{"formula": "ZnCu3Y2", "sg": "Cm", "xc": "MACE-MPA-0 (machine-learned potential)", "shear modulus (VRH average) [GPa]": 23.24, "modulus of elasticity (Hill average) [GPa]": 63.01, "VRH Poisson's ratio": 0.356, "longitudinal wave velocity of the polycrystalline aggregate [km s⁻¹]": 4.018, "transverse sound velocity v_t of the polycrystalline aggregate [km s⁻¹]": 1.900, "elastic Debye temperature θ_D [K]": 240.0}
{"formula": "V2Ru2PtAu3", "sg": "Fmmm", "xc": "SevenNet-l3i5 (machine-learned potential)", "shear modulus (VRH average) [GPa]": 43.92, "modulus of elasticity (Hill average) [GPa]": 122.7, "ω_max(Γ) of the simulation cell [cm-1]": 209.4, "VRH Poisson's ratio": 0.397, "longitudinal wave velocity of the polycrystalline aggregate [km s⁻¹]": 4.183, "transverse sound velocity v_t of the polycrystalline aggregate [km s⁻¹]": 1.729}
{"formula": "Ni2PtMo", "sg": "I4/mmm", "xc": "SevenNet-0 (machine-learned potential)", "remark": "doubtful: it relaxed to a cell whose proportions differ from the given one's by over 8%", "shear modulus (VRH average) [GPa]": 55.75, "modulus of elasticity (Hill average) [GPa]": 154.8, "total-energy difference E − E_I-4m2 [meV per atom]": -22.10, "VRH Poisson's ratio": 0.388, "longitudinal wave velocity of the polycrystalline aggregate [km s⁻¹]": 4.846, "transverse sound velocity v_t of the polycrystalline aggregate [km s⁻¹]": 2.071}
{"formula": "BaRbSb", "sg": "P6_3/mmc", "xc": "LDA", "shear modulus (VRH average) [GPa]": 11.54, "modulus of elasticity (Hill average) [GPa]": 30.20, "single-crystal elastic constant C11 [GPa]": 50.95, "single-crystal elastic constant C12 [GPa]": 36.64, "single-crystal elastic constant C13 [GPa]": 7.69, "single-crystal elastic constant C33 [GPa]": 40.99}
{"formula": "SrAs2", "sg": "P2_1/m", "xc": "PET-OMat-S (machine-learned potential)", "shear modulus (VRH average) [GPa]": 23.35, "modulus of elasticity (Hill average) [GPa]": 58.65, "VRH Poisson's ratio": 0.256, "longitudinal wave velocity of the polycrystalline aggregate [km s⁻¹]": 3.778, "transverse sound velocity v_t of the polycrystalline aggregate [km s⁻¹]": 2.164, "elastic Debye temperature θ_D [K]": 240.5}
{"formula": "InIr2Ti", "sg": "I4/mmm", "xc": "PET-OMAD-S (machine-learned potential)", "shear modulus (VRH average) [GPa]": 92.66, "modulus of elasticity (Hill average) [GPa]": 243.8, "single-crystal elastic constant C11 [GPa]": 302.5, "single-crystal elastic constant C12 [GPa]": 164.0, "single-crystal elastic constant C13 [GPa]": 186.2, "single-crystal elastic constant C33 [GPa]": 303.7}
{"formula": "Mg4STe2Se", "sg": "Pm", "xc": "HISS", "shear modulus (VRH average) [GPa]": 16.61, "modulus of elasticity (Hill average) [GPa]": 44.39, "ω_max(Γ) of the simulation cell [cm-1]": 332.9, "ΔE_mix vs. Amm2 Mg4STe3 and Amm2 Mg4SSe3 [meV per atom]": 17.88, "VRH Poisson's ratio": 0.336, "longitudinal wave velocity of the polycrystalline aggregate [km s⁻¹]": 4.477}
{"formula": "SnSrBr6", "sg": "Fm-3m", "xc": "GGA-PBEsol", "shear modulus (VRH average) [GPa]": 5.64, "modulus of elasticity (Hill average) [GPa]": 15.45, "single-crystal elastic constant C11 [GPa]": 51.49, "single-crystal elastic constant C12 [GPa]": 4.12, "single-crystal elastic constant C44 [GPa]": 0.81}
{"formula": "Mg2AsP7", "sg": "P1", "xc": "PET-MAD-S 1.6+D3(BJ) (machine-learned potential)", "shear modulus (VRH average) [GPa]": 37.73, "modulus of elasticity (Hill average) [GPa]": 94.23, "ω_max(Γ) of the simulation cell [cm-1]": 461.4, "ΔE_mix vs. P21/c MgP4 and P21/c MgAs4 [meV per atom]": 10.17, "VRH Poisson's ratio": 0.249, "longitudinal wave velocity of the polycrystalline aggregate [km s⁻¹]": 6.276}
{"formula": "Na2HgBrCl3", "sg": "Amm2", "xc": "PET-OMAD-S+D3(BJ) (machine-learned potential)", "shear modulus (VRH average) [GPa]": 11.04, "modulus of elasticity (Hill average) [GPa]": 28.12, "ω_max(Γ) of the simulation cell [cm-1]": 215.7, "ΔE_mix vs. Cmmm Na2HgBr4 and Cmmm Na2HgCl4 [meV per atom]": -11.41, "VRH Poisson's ratio": 0.274, "longitudinal wave velocity of the polycrystalline aggregate [km s⁻¹]": 2.879}
{"formula": "AlAuNi2", "sg": "P4/mmm", "xc": "GGA-PBEsol", "shear modulus (VRH average) [GPa]": 89.28, "modulus of elasticity (Hill average) [GPa]": 232.1, "single-crystal elastic constant C11 [GPa]": 281.7, "single-crystal elastic constant C12 [GPa]": 130.4, "single-crystal elastic constant C13 [GPa]": 162.6, "single-crystal elastic constant C33 [GPa]": 266.6}
{"formula": "Bi3AuCu2Ca6", "sg": "Immm", "xc": "GGA-PBEsol", "shear modulus (VRH average) [GPa]": 25.96, "modulus of elasticity (Hill average) [GPa]": 65.09, "ω_max(Γ) of the simulation cell [cm-1]": 194.7, "ΔE_mix vs. Fm-3m Ca2AuBi and Fm-3m Ca2CuBi [meV per atom]": -0.158, "VRH Poisson's ratio": 0.254, "longitudinal wave velocity of the polycrystalline aggregate [km s⁻¹]": 3.510}
{"formula": "Al5PBi2Sb2", "sg": "Imm2", "xc": "PET-OMat-S (machine-learned potential)", "shear modulus (VRH average) [GPa]": 27.78, "modulus of elasticity (Hill average) [GPa]": 70.01, "VRH Poisson's ratio": 0.260, "longitudinal wave velocity of the polycrystalline aggregate [km s⁻¹]": 4.272, "transverse sound velocity v_t of the polycrystalline aggregate [km s⁻¹]": 2.432, "elastic Debye temperature θ_D [K]": 261.2}
{"formula": "NaK2SbS2Se2", "sg": "Fmm2", "xc": "PET-OMAD-S+D3(BJ) (machine-learned potential)", "shear modulus (VRH average) [GPa]": 12.26, "modulus of elasticity (Hill average) [GPa]": 31.41, "ω_max(Γ) of the simulation cell [cm-1]": 352.6, "VRH Poisson's ratio": 0.281, "longitudinal wave velocity of the polycrystalline aggregate [km s⁻¹]": 3.325, "transverse sound velocity v_t of the polycrystalline aggregate [km s⁻¹]": 1.835}
{"formula": "Ga2CuAuO4", "sg": "P-6m2", "xc": "GGA-PBEsol", "shear modulus (VRH average) [GPa]": 59.98, "modulus of elasticity (Hill average) [GPa]": 161.2, "single-crystal elastic constant C11 [GPa]": 250.1, "single-crystal elastic constant C12 [GPa]": 95.83, "single-crystal elastic constant C13 [GPa]": 111.2}
{"formula": "Sn2Al2Mg4CaSr", "sg": "Amm2", "xc": "PET-MAD-S 1.6 (machine-learned potential)", "shear modulus (VRH average) [GPa]": 25.57, "modulus of elasticity (Hill average) [GPa]": 63.28, "VRH Poisson's ratio": 0.237, "longitudinal wave velocity of the polycrystalline aggregate [km s⁻¹]": 4.748, "transverse sound velocity v_t of the polycrystalline aggregate [km s⁻¹]": 2.787, "elastic Debye temperature θ_D [K]": 310.3}
{"formula": "MgBaTeSe", "sg": "Pm", "xc": "SevenNet-l3i5 (machine-learned potential)", "shear modulus (VRH average) [GPa]": 15.34, "modulus of elasticity (Hill average) [GPa]": 40.27, "ω_max(Γ) of the simulation cell [cm-1]": 211.0, "ΔE_mix vs. R3m BaMgTe2 and R3m BaMgSe2 [meV per atom]": 14.47, "VRH Poisson's ratio": 0.313, "longitudinal wave velocity of the polycrystalline aggregate [km s⁻¹]": 3.453}
{"formula": "Y2O3", "sg": "R-3c", "xc": "GGA-PBEsol", "shear modulus (VRH average) [GPa]": 64.72, "modulus of elasticity (Hill average) [GPa]": 169.3, "single-crystal elastic constant C11 [GPa]": 269.9, "single-crystal elastic constant C12 [GPa]": 136.9, "single-crystal elastic constant C13 [GPa]": 94.81, "single-crystal elastic constant C33 [GPa]": 177.4, "lab value": "Y2O3 (Ia-3): Young's modulus = 179.8 GPa (polycrystal, 99.7% dense, ultrasonic); Y2O3 (cubic, Ia-3): shear modulus = 65.5 GPa (polycrystal, 298 K, resonance)"}
{"formula": "CeAg2CsCl6", "sg": "R3", "xc": "GGA-PBEsol", "shear modulus (VRH average) [GPa]": 5.73, "modulus of elasticity (Hill average) [GPa]": 16.08, "single-crystal elastic constant C11 [GPa]": 36.49, "single-crystal elastic constant C12 [GPa]": 24.46, "single-crystal elastic constant C13 [GPa]": 22.99, "single-crystal elastic constant C33 [GPa]": 34.81}
{"formula": "Cu2TeI3Br3", "sg": "P1", "xc": "rVV10", "shear modulus (VRH average) [GPa]": 7.58, "modulus of elasticity (Hill average) [GPa]": 20.07, "ω_max(Γ) of the simulation cell [cm-1]": 192.4, "ΔE_mix vs. R-3 Cu2TeBr6 and R-3 Cu2TeI6 [meV per atom]": 3.443, "VRH Poisson's ratio": 0.325}
{"formula": "Ga4P2AsSb", "sg": "Pmm2", "xc": "GFN1-xTB (tight binding)", "shear modulus (VRH average) [GPa]": 31.67, "modulus of elasticity (Hill average) [GPa]": 81.31, "VRH Poisson's ratio": 0.284, "Vickers hardness predicted by an empirical model [GPa]": 4.782, "longitudinal wave velocity of the polycrystalline aggregate [km s⁻¹]": 4.778, "transverse sound velocity v_t of the polycrystalline aggregate [km s⁻¹]": 2.626}
{"formula": "Ga6As5Sb", "sg": "P3m1", "xc": "PET-MAD-S 1.6 (machine-learned potential)", "shear modulus (VRH average) [GPa]": 38.27, "modulus of elasticity (Hill average) [GPa]": 94.93, "single-crystal elastic constant C11 [GPa]": 115.5, "single-crystal elastic constant C12 [GPa]": 39.53, "single-crystal elastic constant C13 [GPa]": 25.23, "single-crystal elastic constant C33 [GPa]": 137.8}
{"formula": "Mn2NbSc", "sg": "P4/mmm", "xc": "PET-OMat-S (machine-learned potential)", "shear modulus (VRH average) [GPa]": 54.33, "modulus of elasticity (Hill average) [GPa]": 137.9, "single-crystal elastic constant C11 [GPa]": 198.3, "single-crystal elastic constant C12 [GPa]": 49.99, "single-crystal elastic constant C13 [GPa]": 53.79, "single-crystal elastic constant C33 [GPa]": 186.8}
{"formula": "SnIn2Sr3Ge", "sg": "Imm2", "xc": "SevenNet-l3i5 (machine-learned potential)", "shear modulus (VRH average) [GPa]": 14.35, "modulus of elasticity (Hill average) [GPa]": 37.79, "VRH Poisson's ratio": 0.317, "longitudinal wave velocity of the polycrystalline aggregate [km s⁻¹]": 3.301, "transverse sound velocity v_t of the polycrystalline aggregate [km s⁻¹]": 1.709, "elastic Debye temperature θ_D [K]": 177.5}
{"formula": "ZnPt2Hf", "sg": "P4/mmm", "xc": "PET-MAD-S 1.6 (machine-learned potential)", "shear modulus (VRH average) [GPa]": 56.98, "modulus of elasticity (Hill average) [GPa]": 154.8, "single-crystal elastic constant C11 [GPa]": 245.0, "single-crystal elastic constant C12 [GPa]": 128.6, "single-crystal elastic constant C13 [GPa]": 158.8, "single-crystal elastic constant C33 [GPa]": 266.7}
{"formula": "Cu2LaAsP", "sg": "I4mm", "xc": "SevenNet-0 (machine-learned potential)", "remark": "doubtful: it relaxed to a cell whose proportions differ from the given one's by over 8%", "shear modulus (VRH average) [GPa]": 19.53, "modulus of elasticity (Hill average) [GPa]": 54.58, "single-crystal elastic constant C11 [GPa]": 130.3, "single-crystal elastic constant C12 [GPa]": 63.90, "single-crystal elastic constant C13 [GPa]": 76.75, "single-crystal elastic constant C33 [GPa]": 104.6}
{"formula": "SnAlW3Nb3", "sg": "R3", "xc": "PET-OMAD-S (machine-learned potential)", "shear modulus (VRH average) [GPa]": 83.35, "modulus of elasticity (Hill average) [GPa]": 219.0, "single-crystal elastic constant C11 [GPa]": 302.2, "single-crystal elastic constant C12 [GPa]": 136.3, "single-crystal elastic constant C13 [GPa]": 150.5, "single-crystal elastic constant C33 [GPa]": 283.8}
{"formula": "Au2SbSn", "sg": "Pm", "xc": "MACE-MPA-0 (machine-learned potential)", "shear modulus (VRH average) [GPa]": 16.77, "modulus of elasticity (Hill average) [GPa]": 46.41, "VRH Poisson's ratio": 0.384, "longitudinal wave velocity of the polycrystalline aggregate [km s⁻¹]": 2.791, "transverse sound velocity v_t of the polycrystalline aggregate [km s⁻¹]": 1.211, "elastic Debye temperature θ_D [K]": 143.1}
{"formula": "InNaFr2F6", "sg": "Fm-3m", "xc": "GGA-PBEsol", "shear modulus (VRH average) [GPa]": 18.48, "modulus of elasticity (Hill average) [GPa]": 47.60, "single-crystal elastic constant C11 [GPa]": 56.91, "single-crystal elastic constant C12 [GPa]": 27.62, "single-crystal elastic constant C44 [GPa]": 21.59}
{"formula": "Al2Ga2BAs5", "sg": "R3m", "xc": "GGA-PBEsol", "shear modulus (VRH average) [GPa]": 44.03, "modulus of elasticity (Hill average) [GPa]": 110.9, "single-crystal elastic constant C11 [GPa]": 136.0, "single-crystal elastic constant C12 [GPa]": 47.82, "single-crystal elastic constant C13 [GPa]": 39.69, "single-crystal elastic constant C33 [GPa]": 167.8}
{"formula": "NiZr2Y", "sg": "P4mm", "xc": "MACE-MPA-0 (machine-learned potential)", "shear modulus (VRH average) [GPa]": 34.69, "modulus of elasticity (Hill average) [GPa]": 90.86, "single-crystal elastic constant C11 [GPa]": 154.3, "single-crystal elastic constant C12 [GPa]": 46.48, "single-crystal elastic constant C13 [GPa]": 54.93, "single-crystal elastic constant C33 [GPa]": 104.1}
{"formula": "Al2BP2As", "sg": "I-4m2", "xc": "PET-OMat-S (machine-learned potential)", "shear modulus (VRH average) [GPa]": 52.59, "modulus of elasticity (Hill average) [GPa]": 132.7, "single-crystal elastic constant C11 [GPa]": 167.1, "single-crystal elastic constant C12 [GPa]": 35.84, "single-crystal elastic constant C13 [GPa]": 65.43, "single-crystal elastic constant C33 [GPa]": 170.8}